Computed values

We ran mBEEF on 3R-silver indium oxide and found that its calculated minimum direct band gap is 1.574 eV. Experimentally, it has a smallest direct gap of 3.0 eV (3-layer polytype, powder, diffuse reflectance).

We ran r2SCAN on BaSrAu2O8 (P1) and found that its calculated minimum direct band gap is 0.993 eV.

When AgCdAlTe3 (Cm) ((001)-plane biaxial strain: -0.8%) is calculated with r2SCAN, the calculated minimum direct band gap is 0.925 eV.

When LiLaS2 (R-3m) is calculated with sX-LDA, the calculated minimum direct band gap is 2.997 eV and the hole conductivity effective mass (directional harmonic mean) is 0.822 m_0.

When C10H10O2S2 (C2/c) (-0.75% biaxial strain in the (010) plane) is calculated with DD-r²SCANH, the calculated minimum direct band gap is 6.416 eV.

When CH4N2Se (P4/nmm) (0.5 GPa) is calculated with evGW0@r²SCAN, the calculated minimum direct band gap is 6.766 eV.

When C18H12N6NiS4 (P-1) is calculated with r²SCAN+D3(BJ), the calculated minimum direct band gap is 1.186 eV.

We ran evGW0@r²SCAN on HfZr2S6 (P-31m) and found that its calculated minimum direct band gap is 2.658 eV.

We ran r²SCAN+rVV10 on LaBi2O4Cl (P4/mmm) ((001)-plane biaxial strain: +1%) and found that its calculated minimum direct band gap is 1.808 eV. In experiments on unstrained LaBi2O4Cl (P21/c), the band gap is 2.79 eV (powder, optical absorption edge).

We ran HSE06 on BaSe2S (P-421m) and found that its calculated minimum direct band gap is 2.065 eV.

When antimony triiodide (SbI3) (P-31m) is calculated with r²SCAN+rVV10, the calculated minimum direct band gap is 2.002 eV. Experimentally, SbI3 (R-3) has a band gap of 2.3 eV.

We ran AM05 on AcInOSe2 (P4/nmm) (fixed AcInOS2 cell) and found that its calculated minimum direct band gap is 0.653 eV.